## Co3SCl4 (No. 24)
r²SCAN+U results
largest atomic moment: 2.55 μB
magnetisation: 0.00 T
lead of parallel spins over the best other order: -45 meV per magnetic atom

## tellurobismuthite (bismuth telluride)
vdW-DF-cx results
density: 7.77 g/cm³
measured: density = 7.642 g/cm³ (tellurobismuthite, natural mineral, Dahlonega)

## vanadium tungsten oxide (VWO4) (No. 2)
r²SCAN+U results
largest atomic moment: 1.53 μB
magnetisation: 0.00 T
lead of parallel spins over the best other order: -5 meV per magnetic atom

## scandium vanadium nitride (ScVN2) (No. 166)
HSE06 hybrid DFT results
calculated least direct gap: 1.46 eV

## Eu2Os3B5 (C2)
DFT (PBE) results
volume: 14.4 Å³ per atom
measured: volume = 14.34 Å³/atom (diffraction)

## cesium gold antimonide (Cs3Au3Sb2) (No. 63)
r2SCAN meta-GGA results
volume: 40.5 Å³ per atom

## yttrium silver arsenide (YAgAs) (No. 129), no spin
r2SCAN meta-GGA results
volume: 22.7 Å³ per atom

## Li2LaAgP2 (P3m1)
r²SCAN+rVV10 results
net moment: 0.00 μB per atom

## tantalum nickel osmium selenide (Ta2NiOsSe) (No. 129)
r²SCAN+rVV10 results
density: 14.07 g/cm³
energy above competing phases: 155 meV/atom
cohesive energy: 6.96 eV/atom
states at Fermi level: 0.68 per eV per atom

## lithium scandium beryllium silicide (LiScBe2Si2) (No. 164)
r2SCAN meta-GGA results
energy of formation: -0.36 eV per atom

## lanthanum rhodium germanide (LaRh2Ge2) (No. 139)
r2SCAN meta-GGA results
net moment: 0.00 μB per atom

## HoPd4Au3 (I4/mmm)
vdW-DF3-opt2 results
remark: 4f levels left out
calculated band gap: 0.00 eV

## Ba-Au-Bi compound BaAuBi (No. 194)
HSE06 hybrid DFT results
volume: 33.0 Å³ per atom
measured: volume = 31.84 Å³/atom (diffraction)

## Ti-Mn-Al compound Ti2MnAl (No. 216)
r2SCAN meta-GGA results
energy of formation: -0.37 eV per atom

## cesium thallium ruthenium fluoride (Cs2TlRuF6) (No. 225)
r2SCAN meta-GGA results
volume: 20.0 Å³ per atom

## copper manganese fluoride (CuMn2F6) (No. 3), element: Cu
r²SCAN+U+V (U and V by linear response) results
largest moment of an atom by r2SCAN+U+V: 4.31 μB